Calculated properties

Within PBE, NaCrTe$_{2}$ (Fd$\bar{3}$m, #227) is found to have an atomic volume of 26.2 Å³ per atom.

Sr$_{2}$AgO$_{2}$I (R$\bar{3}$m, #166) was studied in r2SCAN+rVV10, where its atomic volume equals 24.4 Å³ per atom.

Within r²SCAN, potassium hexachlorohafnate (P321, #150) is found to have an atomic volume of 33.7 Å³ per atom.

In the lab, CsCuO (Cmcm) shows a volume of 25.60 Å³/atom (diffraction). Within r2SCAN+rVV10, CsCuO (Cmcm, #63) is found to have an atomic volume of 25.2 Å³ per atom.

Within r2SCAN+rVV10, Cs2CuF4 (P21/c) is found to have an atomic volume of 20.7 Å³ per atom.

Within r2SCAN+U+rVV10, MnFeBr4 (R-3m) is found to have an atomic volume of 26.2 Å³ per atom.

Within PBE, Ca$_{3}$Tm$_{2}$S$_{5}$ (R$\bar{3}$m, #166) is found to have an atomic volume of 21.7 Å³ per atom.

Within r²SCAN, Ti6SnBAs (P-6) (no spin) is found to have an atomic volume of 15.7 Å³ per atom.

CdAu$_{2}$HfO$_{4}$ (P2/m, #10) was studied in HSE06+D3, where its atomic volume equals 14.7 Å³ per atom.

ordered Cs$_{0.5}$K$_{0.5}$Cu$_{2}$P (R3m, #160) was studied in HSE06, where its atomic volume equals 27.7 Å³ per atom.

Within r2SCAN+U, CsFe$_{2}$F$_{7}$ (Immm, #71) is found to have an atomic volume of 16.4 Å³ per atom.

LiTi$_{2}$V$_{2}$O$_{6}$ (C2, #5) was studied in r²SCAN, where its atomic volume equals 9.7 Å³ per atom.

InSiI$_{5}$ (C2/c, #15) was studied in r2SCAN+rVV10, where its atomic volume equals 41.9 Å³ per atom.

As measured, Sr4Mn3O8Cl2 (I4/mmm) has a volume of 14.16 Å³/atom (diffraction). Within r²SCAN, Sr$_{4}$Mn$_{3}$O$_{8}$Cl$_{2}$ (I4/mmm, #139) is found to have an atomic volume of 14.1 Å³ per atom.

Measurements on BaMnO3 (R-3m) find a volume of 12.93 Å³/atom (diffraction). Within PBE, 4H-BaMnO3 (P63/mmc) is found to have an atomic volume of 12.9 Å³ per atom.

Within r2SCAN+U+rVV10, NiInCl$_{3}$ (I4/mcm, #140) is found to have an atomic volume of 22.1 Å³ per atom.

Within r²SCAN, Rh$_{2}$Cu$_{5}$ (R$\bar{3}$m, #166) is found to have an atomic volume of 12.3 Å³ per atom.

ScNpF8 (P422) was studied in r²SCAN, where its atomic volume equals 11.7 Å³ per atom.

Within r²SCAN, Mn2Co2RhSb (P4/nmm) is found to have an atomic volume of 13.5 Å³ per atom.

LaMn$_{2}$Ni$_{3}$ (Amm2, #38) was studied in r²SCAN, where its atomic volume equals 15.6 Å³ per atom.

SnSe$_{9}$ (C2, #5) was studied in PBE, where its atomic volume equals 28.4 Å³ per atom.

Within r²SCAN, NaTl$_{2}$Sb (P4/mmm, #123) is found to have an atomic volume of 28.3 Å³ per atom.

LuMn$_{2}$SiC (Cmcm, #63) was studied in r²SCAN, where its atomic volume equals 13.5 Å³ per atom.

When K2PdP2 (Cmcm) is measured, the volume is 26.05 Å³/atom (diffraction). Within r2SCAN+rVV10, K2PdP2 (Cmcm) is found to have an atomic volume of 25.7 Å³ per atom.

NbZn (P4/mmm, #123) was studied in r²SCAN, where its atomic volume equals 15.9 Å³ per atom.

Within r2SCAN+rVV10, Ti2N2BrF (P21/m) is found to have an atomic volume of 15.6 Å³ per atom.

Dy$_{2}$SiTe (R$\bar{3}$m, #166) was studied in PBEsol, where its atomic volume equals 26.0 Å³ per atom.

Measurements on KAs (P212121) find a volume of 34.11 Å³/atom (diffraction). KAs (P2$_{1}$2$_{1}$2$_{1}$, #19) was studied in r2SCAN+rVV10, where its atomic volume equals 30.5 Å³ per atom.

Within r2SCAN+U, romanechite-type Na$_{2}$Mn$_{5}$O$_{10}$ is found to have an atomic volume of 11.2 Å³ per atom.

Within r²SCAN, Ag$_{2}$RuNbO$_{6}$ (C2, #5) is found to have an atomic volume of 13.5 Å³ per atom.

LiBa$_{2}$AuSb$_{2}$ (Pmmn, #59) was studied in r2SCAN+rVV10, where its atomic volume equals 30.9 Å³ per atom.

As measured, Sc2O3 (Ia-3) has a volume of 11.96 Å³/atom (diffraction). Gd2S3-type scandium oxide (Pnma, #62) was studied in r²SCAN, where its atomic volume equals 10.3 Å³ per atom.